DFT results

PBE0-1/3 gives In3Al5PAs7 in Pm a theoretical bandgap energy of 3.10 eV. rev-vdW-DF2 gives Zn₂Ga₂S₂Se₃ in P-3m1, trigonal a theoretical bandgap energy of 0.30 eV. rVV10 gives strontium subnitride in R-3m, rhombohedral a theoretical bandgap energy of 0.00 eV. LAK predicts that Ru₂CoAl₄ in R-3m, rhombohedral has a theoretical bandgap energy of 0.00 eV. HSE06 gives Rh₄Ga₃Ge in R3, rhombohedral a theoretical bandgap energy of 0.00 eV. optB88-vdW gives Ir₂AgPt₃Ni₂Al₈ in Amm2, orthorhombic a theoretical bandgap energy of 0.00 eV. HSE12s predicts that Ba3MnSb2O6 in P-3m1 has a theoretical bandgap energy of 0.00 eV. HSE06 gives ZrGa2-type TiAl₂ (at a pressure of 1.5 GPa) a theoretical bandgap energy of 0.00 eV. PBEsol predicts that Ce₂CuAuO₂S₂ in P2₁/m, monoclinic has a theoretical bandgap energy of 0.00 eV. LDA predicts that UNI in P4/nmm, tetragonal (remark: doubtful) has a theoretical bandgap energy of 0.00 eV. PBEsol+SOC gives RbCo3O6 in C2/m a theoretical bandgap energy of 0.00 eV. r²SCAN+D3(BJ)-ATM gives CCl₂F₃I in Cmce, orthorhombic (-2.4% [001] uniaxial strain) a theoretical bandgap energy of 2.57 eV. DD-PBE0 gives cubic potassium hexabromotellurate ([001] axis strained by -3%, remaining dimensions unchanged) a theoretical bandgap energy of 3.23 eV. Experimentally, unstrained K2TeBr6 (P21/c) has an optical gap of 2.17 eV (optical). PBEsol predicts that gallium arsenate in P2₁/c, monoclinic (at the lattice parameters of ScAsO₄) (remark: doubtful: the gap is so narrow that the bands may be crossed or inverted) has a theoretical bandgap energy of 0.05 eV. r2SCAN predicts that La₄Ni₈AgHgSb₆ in I-42m, tetragonal has a theoretical bandgap energy of 0.00 eV. LDA gives BaSrZr₂O₆ in Amm2, orthorhombic (+2% isotropic strain within the (100) plane) a theoretical bandgap energy of 3.26 eV.